Calculated properties

When Na2LiBO3 (space group #11) is calculated with r²SCAN, the E_f is -2.20 eV per atom.

When VTeI (space group #216) is calculated with r²SCAN, the magnetic moment is 0.67 μ_B/atom.

When MnCrF5 (space group C2/c) is calculated with r2SCAN+U, the V/N is 12.9 A^3/atom. As measured, it has a volume of 13.26 Å³/atom (diffraction).

When LuThPt2 intermetallic (space group #38) is calculated with r²SCAN, the V/N is 22.7 A^3/atom.

We ran r2SCAN+rVV10 on rubidium lead magnesium bromide (Rb2PbMgBr6) (space group #12) and found that its E_f is -1.63 eV per atom.

When cesium thallium fluoride (CsTl4F5) (space group #79) is calculated with HSEsol, the E_f is -1.85 eV per atom.

When Cs2NaTlW2O8 (space group #156) is calculated with HSE, the calculated E_g^dir is 5.72 eV and the volumetric mass density is 5.74 g/cm^3.

When La2SI2 (space group #166) is calculated with r2SCAN+rVV10, the V/N is 34.0 A^3/atom.